α-cristobalite beryllium fluoride, (001) surface, 5.0-Å-thick slab by DFT-HSE06 → calculated smallest direct gap 9.215 eV
marcasite-type osmium ditelluride, (010) surface, 6.4-Å-thick slab by DFT-r2SCAN → calculated smallest direct gap 0.213 eV
AgCuF₆ (silver copper fluoride) (R-3), (11-20) surface, 5.2-Å-thick slab by DFT-HSE06 → calculated smallest direct gap 2.043 eV, maximum atom-resolved spin moment 0.058 μB
SrYSe2F (P4/nmm), (100) surface, 8.1 Å film by DFT-PBEsol → calculated smallest direct gap 0.889 eV
ordered Mg₀.₅Hg₀.₅Se (Cm), (010) surface, 4.3-Å-thick slab by DFT-HSE06 → calculated smallest direct gap 2.810 eV
B₄CO₄ (I-4), (110) surface, 4.0-Å-thick slab by GW (G0W0 from r2SCAN) → calculated smallest direct gap 7.606 eV
NaCa₃Bi₂H (sodium calcium bismuth hydride) (Immm) by DFT-HSE06 → calculated smallest direct gap 1.893 eV
δ-Y₄Zr₃O₁₂ by vdW-DF3-opt1 → calculated smallest direct gap 4.041 eV
Cd4SSe2Te (I-42m), (100) surface, 12.2 Å film by HISS (remark: doubtful: the cell's symmetry or starting geometry may have kept it from a lower structure) → calculated smallest direct gap 1.384 eV
CsAlSe₂ (cesium aluminum selenide) (Ama2), (110) surface, 8.3-Å-thick slab by N12-SX → calculated smallest direct gap 3.318 eV
GaAl2P3 (P31m), (10-10) surface, 11.6 Å film by DFT-PBEsol → calculated smallest direct gap 1.669 eV
thorium nitride fluoride (R-3m), (10-10) surface, 5.7-Å-thick slab by DFT-HSE06 → calculated smallest direct gap 1.771 eV; vs experimental value: bulk ThNF (R-3m): band gap 3.0 eV (approximate experimental value)
Sn₂TeS₆ (P-31m), nanosheet, 2 ML by HSE06+D3 → calculated smallest direct gap 2.309 eV
Pb₅SSe₃Te (I4mm) by BLYP → calculated smallest direct gap 0.601 eV
Ba2Se3 (P-1) by DFT (LDA) → calculated smallest direct gap 1.296 eV
intermetallic CsKZnSn (Ama2), (010) surface, 12.3-Å-thick slab by DFT-HSE06 (remark: doubtful: the gap is so narrow that the bands may be crossed or inverted) → calculated smallest direct gap 0.089 eV
CuGe₃As₄ (Pmn2₁), (110) surface, 10.4-Å-thick slab by r2SCAN+D3(BJ)-ATM → calculated smallest direct gap 0.429 eV
MgMn₂O₈ (magnesium manganese oxide) (P-3m1), nanosheet, 3 ML by LDA+U → calculated smallest direct gap 1.803 eV
MgCdZn₃Te₅ (magnesium cadmium zinc telluride) (Cm) by DFT-HSE06 → calculated smallest direct gap 2.146 eV
calcium squarate (I4₁/amd), (110) surface, 4.9-Å-thick slab by DFT-r2SCAN → calculated smallest direct gap 4.035 eV
Pt3SeS5 (Cm), sheet, 2 layers by HSE06+D3 → calculated smallest direct gap 1.786 eV, harmonic mean of the directional hole effective masses 0.829 mₑ
ordered Sc₀.₅Al₀.₅N (P4/nmm) by DFT-HSE06 → calculated smallest direct gap 1.288 eV
ordered GaP₀.₆Sb₀.₄ (Imm2), (010) surface, 10.1-Å-thick slab by MS-B86bl → calculated smallest direct gap 0.994 eV
ordered HfS₁.₄Se₀.₆ (Cm), nanosheet, 2 ML by HISS → calculated smallest direct gap 2.114 eV, harmonic mean of the directional hole effective masses 0.270 mₑ
CdSn₂S₃ (cadmium tin sulfide) (Imm2), nanosheet, layer count 1 by DFT-HSE06 → calculated smallest direct gap 1.825 eV
α-rubidium telluride (Pnma), (010) surface, 8.2-Å-thick slab by HISS → calculated smallest direct gap 2.219 eV
CsY₂TlSe₄ (cesium yttrium thallium selenide) (P-6m2), (11-20) surface, 10.3-Å-thick slab by DFT-HSE06 → calculated smallest direct gap 2.587 eV
YInSe3 (P21/m), (010) surface, 4.1 Å film by DFT-PBEsol → calculated smallest direct gap 1.763 eV
Fr₂AgAuCl₆ (francium silver gold chloride) (I4/mmm) by HISS → calculated smallest direct gap 2.369 eV, harmonic mean of the directional hole effective masses 0.674 mₑ
GaAlAsSb (Pmc21), (110) surface, 14.4 Å film by DFT-HSE06 → calculated smallest direct gap 1.506 eV
HgZnTe2 (Pna21), (100) surface, 11.5 Å film by vdW-DF-C09 → calculated smallest direct gap 1.087 eV
CuSnBiSe3 (P21/m) by DFT-HSE06 → calculated smallest direct gap 1.405 eV